Calculated properties

Compound & Symmetry & Case & Theory & Remark & Result & experimental value \\
\hline
Hg5SeTe4 & I-4m2 & - & MGGAC & - & calculated electronic band gap 0.34 eV & - \\
Hf3VCN2 & I4mm & - & DFT (PBEsol) & - & bulk modulus 229 GPa & - \\
LaPd$_{2}$Cd & R$\bar{3}$m & - & HSE06 hybrid DFT & - & C$_{13}$ 50.70 GPa; C$_{33}$ 96.37 GPa; C$_{44}$ 25.62 GPa; Poisson's ratio (Voigt–Reuss–Hill average) 0.338; longitudinal sound velocity v$_{l}$ (polycrystalline) 3.561 km/s; aggregate shear-wave velocity V$_{S}$ 1.762 km/s & - \\
Ga4B2As3Sb3 & P3m1 & - & optB88-vdW & - & calculated electronic band gap 0.00 eV & - \\
Ag$_{3}$Zn$_{5}$ & Cmmm & - & r²SCAN+SOC & - & average volume per atom 15.2 Å³/atom & - \\
AlNbO4 & F-43m & - & DFT (PBEsol) & - & electron band mass 2.30 m0 & - \\
Ag2SnSeSTe & Cc & - & r2SCAN meta-GGA & - & hole effective mass (harmonic mean over directions) 0.183 m0; highest phonon frequency at q = 0 for the cell used in the calculation 340.3 cm-1; enthalpy of mixing ΔH$_{mix}$ from the Cmc21 end members Ag$_{2}$SnSe$_{2}$Te and Ag$_{2}$SnS$_{2}$Te -0.844 meV atom⁻¹ & - \\
In$_{5}$P$_{2}$As$_{3}$ & R3m & - & DFT (PBEsol) & - & average volume per atom 27.0 Å³/atom & - \\
ZrPd$_{2}$Cd & Fm$\bar{3}$m & on the lattice of ZrPd2In & r2SCAN meta-GGA & - & DOS near E$_{F}$ (about ±0.2 eV) 0.610 states/eV per atom; mean Fermi velocity ⟨v$_{F}$⟩ 5.430 10⁵ m/s & - \\
Sr$_{2}$CdIn$_{3}$ & Cm & - & TM & - & DOS near E$_{F}$ (about ±0.2 eV) 0.392 states/eV per atom & - \\
Ga$_{2}$AlN$_{2}$P & Imm2 & - & N12 & doubtful: the cell isn't fully relaxed & average volume per atom 13.4 Å³/atom & - \\
rock-salt indium phosphide & - & +1% biaxial strain in the (110) plane & GFN1-xTB (tight binding) & - & minimum optical phonon frequency ω$_{min}$ at the Γ point (imaginary modes negative) 215.5 cm-1 & - \\
Zn$_{6}$S$_{3}$Te$_{2}$Se & C2 & - & HSE06 hybrid DFT & doubtful: it includes the strain energy of another functional's geometry & enthalpy of mixing ΔH$_{mix}$ from the P$\bar{4}$m2 end members Zn$_{2}$STe and Zn$_{2}$SSe 3.799 meV atom⁻¹ & - \\
CdSiN$_{2}$ & I$\bar{4}$2d & -1.2% biaxial strain in the (001) plane & SOGGA & - & average volume per atom 11.6 Å³/atom & - \\
MoPt$_{4}$ & I4/m & -0.5% biaxial strain in the (001) plane & MEAM (force field) & - & minimum optical phonon frequency ω$_{min}$ at the Γ point (imaginary modes negative) 109.0 cm-1 & - \\
In$_{3}$Pb & Pm$\bar{3}$m & - & BEEF-vdW & - & minimum optical phonon frequency ω$_{min}$ at the Γ point (imaginary modes negative) 44.19 cm-1 & - \\
K$_{2}$AuI & Fm$\bar{3}$m & - & SCAN+rVV10 & - & hole effective mass (harmonic mean over directions) 0.591 m0 & - \\
Ta$_{4}$W & R$\bar{3}$m & on the lattice of V4W & HSE06 hybrid DFT & - & DOS near E$_{F}$ (about ±0.2 eV) 0.634 states/eV per atom & - \\
Ga$_{5}$N$_{4}$As & Imm2 & - & DFT (PBEsol) & - & DOS near E$_{F}$ (about ±0.2 eV) 0.087 states/eV per atom & - \\
PdPtNiSi$_{3}$ & R3m & - & SG4 & - & DOS near E$_{F}$ (about ±0.2 eV) 0.353 states/eV per atom & - \\
gadolinium pyrosilicate & C2/m & at 20 GPa & DFT (PBEsol) & without LO-TO splitting & highest optical phonon frequency at Γ 1042 cm-1 & - \\
Cs$_{2}$H$_{2}$FCl$_{3}$ & Fmm2 & - & MN12-L & - & calculated smallest valence-to-conduction band gap at the same k-point 4.165 eV & - \\
Nb$_{3}$Cu$_{2}$ & I4/mmm & on the lattice of V3Cu2 & DFT (PBEsol) & - & DOS near E$_{F}$ (about ±0.2 eV) 0.620 states/eV per atom; ħω_p (directional average) 6.184 eV; ω$_{p}$ (basal plane) 6.500 eV; orientation-averaged ρλ product 7.864 10⁻¹⁶ Ω m²; ab-plane ρ × λ 7.120 10⁻¹⁶ Ω m²; (ρλ)_c 9.939 10⁻¹⁶ Ω m² & - \\
Ti$_{2}$ZnN & Cmcm & - & HSE06 hybrid DFT & - & enthalpy of formation -1.13 eV per atom & - \\
AlBN$_{2}$ & P3m1 & +1% biaxial strain in the (0001) plane, other dimensions held & DFT-LDA & - & total energy per atom referenced to zero strain 3.073 meV atom⁻¹; ⟨σ$_{∥}$⟩ (tension positive) 6.028 GPa & - \\
Sc$_{4}$N$_{3}$ & Pm$\bar{3}$m & - & PET-MAD-S 1.6 (machine-learned potential) & without LO-TO splitting & highest optical phonon frequency at Γ 484 cm-1 & - \\
NaO3 & Imm2 & - & r2SCAN meta-GGA & - & a 3.070 angstrom; unit-cell edge length b 5.430 angstrom; unit cell dimension c 5.915 angstrom; crystallographic density D$_{x}$ 2.391 g/cc; mean nearest-neighbour (NN) spacing 1.599 angstrom; mean nearest-neighbour (NN) distance of sodium for a coordination number of 6 2.382 angstrom & a = 3.507 Å (powder X-ray diffraction, on the paper's own axes) \\
CdAl$_{2}$ & Fm$\bar{3}$m & - & vdW-DF & without LO-TO splitting & highest optical phonon frequency at Γ 183 cm-1 & - \\
TaMo$_{5}$ & Cmmm & +2% biaxial strain in the (001) plane & PET-OMAD-S (machine-learned potential) & - & average volume per atom 16.0 Å³/atom & - \\
B$_{2}$AsN & P$\bar{4}$m2 & at 4 GPa & HSE06 hybrid DFT & - & calculated smallest valence-to-conduction band gap at the same k-point 0.895 eV & - \\
C15 YbCo$_{2}$ & - & - & HSE06 hybrid DFT & - & magnetic moment per atom 1.01 μB per atom & - \\
L10 ZnPt & P4/mmm & - & SCAN & - & DOS near E$_{F}$ (about ±0.4 eV) 0.208 states/eV per atom & - \\